First-principles data

Compound, Symmetry, Case, measured, Method, Remark, Result
SrRhZnIn, No. 160, "neutral Rh on the In site (RhIn), 32-atom supercell", -, DFT-r2SCAN, "doubtful: the average over energy may be far from the value at the Fermi level itself, and can even change the other way", density of states within about 0.4 eV of the Fermi level 0.558 states/eV per atom
GaAlSe3, No. 12, "freestanding sheet, layer count 2", -, HSE06+D3(BJ), -, calculated band gap 2.4 eV
Ni3In2 (10-11), No. 194, film 8.5 angstroms in thickness, -, r2SCAN+rVV10, -, density of states within about 0.2 eV of the Fermi level 0.584 states/eV per atom
TiAl6, C2/m, "(100) surface, 9.5 Å film", -, TM, -, density of states within about 0.2 eV of the Fermi level 0.582 states/eV per atom
Co2Pt2NiAl (010), No. 12, film 3.7 angstroms in thickness, -, DFT-r2SCAN, -, mean distance to the nearest neighbour 2.427 Å; distance between the film's outermost nuclei 2.055 Å; shortest distance between two atoms 2.395 Å
SrO2, Cmcm, "Sc substituting for Sr, 1 in 16", -, DFT-HSE06, doubtful, calculated widest gap near the Fermi level 2.518 eV
Zr12Ir2Te3Se, No. 174, -, -, DFT-PBEsol, -, volume 21 Å³ per atom
CaSc2Cu9, C2/m, -, -, DFT-HSE06, "doubtful: the k-mesh, or the interpolation on it, may be too coarse", density of states within about 0.4 eV of the Fermi level 0.469 states/eV per atom
HfZr3N2 (010), No. 38, film 15.2 angstroms in thickness, -, HSEsol, doubtful: it includes the strain energy of another functional's geometry, surface energy 2.4 J/m²
Y4Cu3AgSe8, P3m1, -, -, DFT-HSE06, -, formation energy -1.5 eV per atom
Mn2HfSnO6, No. 146, "substitutional Ga impurity at the Mn site (GaMn) (6-fold site), 1/8 substitution", -, DFT-PBEsol, "doubtful: the moment doesn't fit the electron count, so bands are partly filled on this k-mesh", net spin moment of the cell 4.677 μB; largest spin moment on one atom 4.099 μB
YCoRuGe2, No. 119, "substitutional As impurity at the Ge site (AsGe), x_As = 25%", -, DFT-PBEsol, -, density of states within about 0.4 eV of the Fermi level 0.483 states/eV per atom
VMo3N4, No. 187, "neutral interstitial H atom (H(i)), 32-atom host supercell, chemical potentials taken from the elemental phases", -, DFT (LDA), doubtful: it includes the strain energy of another functional's geometry, formation energy 0.7 eV
WV2O6, P42/mnm, -, "a = 4.621, c = 8.896 Å (diffraction)", DFT-r2SCAN, -, lattice constant a 4.621 Å; lattice constant c 8.868 Å
wurtzite zinc telluride, No. 186, "substitutional Mg impurity at the Zn site (MgZn), 1/18 substitution", -, DFT-HSE06, -, lattice constant a 4.351 Å; lattice constant c 7.149 Å; mean distance from the doped site to its 4 nearest neighbours 2.764 Å; change in volume per atom 0.881 %
CaMgGe, No. 62, -, -, r2SCAN+rVV10, -, volume 23 Å³ per atom